Computed values

DFT-PBEsol predicts that Fe4PtMn4 (space group I4/mmm) has an average volume per atom of 11.0 A^3/atom.
DFT-PBEsol gives zinc-blende MgSe (space group F-43m) an average volume per atom of 26.2 A^3/atom.
r²SCAN+D3(BJ) gives C₈H₂₆In₂N₄ (space group P1̄) an average volume per atom of 8.9 A^3/atom.
rVV10 gives W₆S₃O (space group Amm2) an average volume per atom of 16.7 A^3/atom.
When unstrained In6S7 (P21/m) is measured, the volume is 22.86 Å³/atom (diffraction). PET-MAD-S 1.6 (machine-learned potential) predicts that hexaindium heptasulfide (space group P2₁/m) (under uniaxial strain of +0.8% in the [010] direction) has an average volume per atom of 23.4 A^3/atom.
DFT-PBEsol gives HfMnIr2Co2Ga2 (space group P-4m2) an average volume per atom of 13.5 A^3/atom.
DFT-PBEsol gives the iridium aluminum germanide Ir₄Al₅Ge (space group Cmmm) an average volume per atom of 14.1 A^3/atom.
r²SCAN+rVV10 predicts that intermetallic Ru₂CuAl₆ (space group Immm) has an average volume per atom of 16.3 A^3/atom.
PET-OMat-S (machine-learned potential) gives magnesium indium selenide (space group I422) (at a pressure of 4 GPa) an average volume per atom of 24.4 A^3/atom.
DFT-PBEsol gives Ca2CeAgS4 (space group P2/m) an average volume per atom of 22.0 A^3/atom.
Experiment gives La3Co2Sn7 (Cmmm) a volume of 24.28 Å³/atom (diffraction). DFT-PBEsol predicts that intermetallic La₃Co₂Sn₇ (space group Cmmm) has an average volume per atom of 23.8 A^3/atom.
rev-vdW-DF2 gives the lead tin sulfide Pb₂SnS₃ (space group Amm2) (under uniaxial strain of -1.5% in the [001] direction) an average volume per atom of 25.0 A^3/atom.
EAM (force field) gives intermetallic TiCu₃ (space group Pm3̄m) an average volume per atom of 13.2 A^3/atom.
r²SCAN-L gives Co2Pt (space group P-3m1) (+1% biaxial strain in the (0001) plane) an average volume per atom of 12.9 A^3/atom.
HSEsol gives intermetallic AlMo₅ (space group Cmmm) (-1.5% equibiaxial strain in (010)) an average volume per atom of 14.8 A^3/atom.
PET-MAD-S 1.6 (machine-learned potential) gives intermetallic V₇Mo₂ (space group C2/m) (+2.25% equibiaxial strain in (100)) an average volume per atom of 14.3 A^3/atom.
Experimentally, AgAlSe2 (I-42d) has a volume of 23.83 Å³/atom (diffraction). DFT-HSE06 gives silver aluminium selenide (space group Pna2₁) an average volume per atom of 24.9 A^3/atom.
DFT-r2SCAN predicts that MgV2ZrO6 (space group R3) (spins alternating (10-10) planes) has an average volume per atom of 10.8 A^3/atom.
DFT-r2SCAN predicts that stannite Cu2CdSnS4 (space group I-42m) has an average volume per atom of 21.2 A^3/atom.
As measured, BN (P63/mmc) has a volume of 9.04 Å³/atom (diffraction). r²SCAN+rVV10 gives h-boron nitride (space group P6₃/mmc) an average volume per atom of 8.8 A^3/atom.
DFT-r2SCAN gives SrPb2N2 (space group P-3m1) an average volume per atom of 21.1 A^3/atom.
Experiment gives unstrained Nb (Im-3m) a volume of 17.98 Å³/atom (diffraction). rev-vdW-DF2 gives Nb (space group Im-3m) (-3% uniaxial strain along [001]) an average volume per atom of 17.7 A^3/atom.
DFT-r2SCAN gives In2Se (space group Pnnm) (at 4 GPa) an average volume per atom of 25.8 A^3/atom.
PBE+U predicts that the gadolinium nickel germanide Gd₃Ni₆Ge₂ (space group Im3̄m) has an average volume per atom of 16.0 A^3/atom.